Computed values

According to HSE06, Cs2Si2S5 (C2) has a calculated minimum vertical gap between the valence and conduction bands of 4.41 eV. According to PBE, Na2OHI (P-1) has a calculated minimum vertical gap between the valence and conduction bands of 3.49 eV. According to HSE06, HfTl2S3 (P2_1/m) has a calculated minimum vertical gap between the valence and conduction bands of 1.69 eV. According to HSE06, LaNbO4 (I41/a) has a calculated minimum vertical gap between the valence and conduction bands of 5.93 eV, a calculated density of 5.80 g/cc and an energy relative to competing phases of -92 meV atom⁻¹. Experiment gives LaNbO4 (monoclinic fergusonite, C2/c) a band gap of 4.35 eV (powder, UV-vis diffuse reflectance). Experiment gives LaNbO4 (monoclinic, C2/c) a density of 5.906 g/cm³ (powder, X-ray density, XRD unit cell).